Computed values

- Ni₆TaZn [P6̄m2, #187]: DFT (PBEsol) computed E_g 0.0 eV
- ordered CdS₀.₆Se₀.₄ [I4̄m2, #119], [001] axis strained uniaxially by -2%: hybrid DFT (HSE06) computed E_g 1.8 eV
- Sr2STe [R3m], on the lattice of Ba2STe: hybrid DFT (HSE06) computed E_g 2.4 eV
- AgInZn [P4/nmm, #129]: DFT (r2SCAN) computed E_g 0.0 eV
- lonsdaleite (carbon): hybrid DFT (HSE06) computed E_g 4.4 eV; vs expt.: C (diamond, Fd-3m): band gap = 5.48 eV (CVD)
- HgP₂Rb₄ [R3̄m, #166]: hybrid DFT (HSE06) computed E_g 1.3 eV
- BaSi₃Zn [I4mm, #107]: DFT-LDA computed E_g 0.0 eV
- CaCu3Si [I4mm], on the lattice of CaPt3Si: hybrid DFT (HSE06) computed E_g 0.0 eV
- Ag₃Al₂TaTi₄ [P4mm, #99]: HISS computed E_g 0.0 eV
- AgInSn [R3̄m, #166]: AM05 computed E_g 0.0 eV
- TaW₄ [P1̄, #2]: DFT-LDA computed E_g 0.0 eV
- Ba₂O₉V₃ [P2₁, #4], (001)-plane biaxial strain: +0.5%: HSE12 computed E_g 3.7 eV
- Ge₂LaZn₂ [C2/m, #12]: DFT (r2SCAN) computed E_g 0.0 eV
- LaSeF (lanthanum fluoroselenide) [P6̄m2, #187]: SCAN computed E_g 1.7 eV; vs expt.: LaSeF (P4/nmm): band gap = 2.3 eV (powder, diffuse reflectance)
- AsCu₃Te₄ [I4̄2m, #121], [100] axis strained uniaxially by +1%: DFT-LDA computed E_g 0.0 eV
- ordered Ba₀.₅Ca₀.₅ZnSi [P3̄m1, #164], lattice parameters set to BaCaZn₂Ge₂ values: DFT (PBEsol) computed E_g 0.0 eV
- BaO₄Pb₃ [I4mm, #107], [100] axis strained uniaxially by +1.5%: hybrid DFT (HSE06) computed E_g 2.7 eV
- N₂Zn₂Zr [P3̄m1, #164], lattice parameters set to Mg₂ZrN₂ values: HISS computed E_g 0.0 eV
- ordered Mg₀.₅Zn₀.₂₅Cd₀.₂₅Se [Cm, #8], (010)-plane biaxial strain: +2%: DFT (PBEsol) computed E_g 1.3 eV
- ordered PbS₀.₂Se₀.₈ [I4/mmm, #139]: HSEsol computed E_g 0.7 eV
- PtSnSb [Pmn21]: HSE12s computed E_g 0.0 eV
- In2Ga2N3Sb [R3m]: DFT (r2SCAN) computed E_g 0.0 eV
- LiAsF6 [C2/m]: hybrid DFT (HSE06) computed E_g 8.2 eV
- BaFGeSc [P4/nmm, #129], (110)-plane biaxial strain: +2%: BEEF-vdW computed E_g 0.6 eV
- AuBiIn [P6₃mc, #186]: r2SCAN+rVV10 computed E_g 0.0 eV
- HgKTeTl [F4̄3m, #216]: hybrid DFT (HSE06) computed E_g 1.7 eV
- PtTa₆W [I4/mmm, #139]: DFT (r2SCAN) computed E_g 0.0 eV
- ordered W₀.₅Mo₀.₅Se₂ [Cm, #8], at 2 GPa: vdW-DF-cx computed E_g 0.7 eV; vs expt.: W0.5Mo0.5Se2 (monolayer, P63/mmc): optical gap = 1.63 eV (monolayer, 12 K, photoluminescence)
- GaSrZn₃ [I4mm, #107]: HISS+SOC computed E_g 0.0 eV
- TlAuI2 [C2/m], -1% uniaxial strain along [001]: DD-r2SCANH computed E_g 2.9 eV
- Ge₂S₂Se₄Te [C2, #5], [010] axis strained uniaxially by -3%: hybrid DFT (HSE06) (remark: doubtful) computed E_g 0.2 eV
- N₄TiV₂W [P3m1, #156], lattice parameters set to TiTa₂WN₄ values: DFT (PBEsol) computed E_g 0.0 eV